crystal	symmetry	system	theory	remark	magnetization M [μ_B/atom]	experimental value
Ni4PdCo3	Cm, monoclinic	-	optPBE-vdW	-	0.98	-
Ni2Pd5Sb	I4/mmm, tetragonal	-	LDA	-	0.17	-
AlPu	P4/mmm, tetragonal	-	PBEsol+SOC	-	2.31	-
Fe9Co2Mn	P4/mmm, tetragonal	-	HSE03	doubtful: the cell isn't fully relaxed	2.89	-
SmKO2	R-3m, rhombohedral	-	PBEsol	-	1.25	-
GdF3	P63/mmc	-	PBEsol+U+D3(BJ)-ATM	-	1.75	GdF3 (Pnma): saturation moment per atom = 1.75 μB (powder, 2 K, VSM magnetometry)
BiAl2IrO8	Cmmm, orthorhombic	-	PBEsol	-	0.08	-
L12 TiCo3	Pm-3m	+2.4% uniaxial strain along [111]	PBEsol+SOC	-	0.66	-
ReFeGe	P63/mmc	-	PBEsol	-	0.58	-
Ni4PtPdMn4	P4/m, tetragonal	-	PBEsol+SOC	-	1.68	-
BaCaRuInO6	F-43m	on the lattice of BaCaRuAlO6	SCAN	-	0.30	-
CoNi2In3	P-3m1	-	r²SCAN	-	0.29	-
Ce2Se2BrCl	P-4m2, tetragonal	uniaxially strained by +1% along [001]	PBEsol	-	0.32	-
Mn5Fe	P4/mmm, tetragonal	at the lattice parameters of FeNi5	PBEsol	doubtful	0.06	-
CrCdTlBr6	P312, trigonal	at the lattice parameters of TlCdCrCl6	PBEsol	-	0.33	-
CoTaBaO6	P312, trigonal	parallel spins	optB86b-vdW	doubtful: the cell isn't fully relaxed	0.22	-
ZnCu2Ni2	R-3m, rhombohedral	-	HSE06	-	0.34	-
CrTi2HfC2N2	Cm	Cm order with 42% unlike pairs	r²SCAN	-	0.29	-
Fe5Ga4Si	P4/mmm	on the lattice of Fe5Al4Si	BEEF-vdW	-	0.21	-
manganese selenide (MnSe)	P-3m1, trigonal	-	LDA	not the ground state	1.12	-
MnBO3	R-3c, rhombohedral	at the lattice parameters of YbBO3	HSE06	-	0.80	-
CuAgIrBr6	R3	+2.4% biaxial strain in the (0001) plane	rVV10	doubtful: the smearing may have much effect on the result	0.10	-
rhombohedral vanadium sesquioxide	-	pressurized to 9 GPa	HSE06	-	0.80	-
NiMg2SrF8	P2/m, monoclinic	-	HSE06	-	0.17	-
Co4MnGe6	I-42m, tetragonal	-	r²SCAN	-	0.46	-
Ba4TiRu3O12	R-3m	at 2.5 GPa	PBEsol	-	0.13	-
RhFe3Si4	R3, rhombohedral	-	HSE06	-	0.61	-
Fe2MgSr3O9	P-3m1, trigonal	(0001)-plane biaxial strain: -3%	r²SCAN	-	0.00	-
Fe3Ge2	R-3m, rhombohedral	parallel spins	PBEsol	-	0.97	Fe1.5Ge (alloy, Ni2In type, P63/mmc): saturation moment per atom = 0.84 μB
PdRu3V8	P4/mmm, tetragonal	-	PBEsol	-	0.05	-
Ti2V3Se7Te3	P3m1, trigonal	at the lattice parameters of Hf3Ti2Se7Te3	vdW-DF2	-	0.23	-
CdCoFe14	Cmmm, orthorhombic	-	PBEsol	-	2.10	-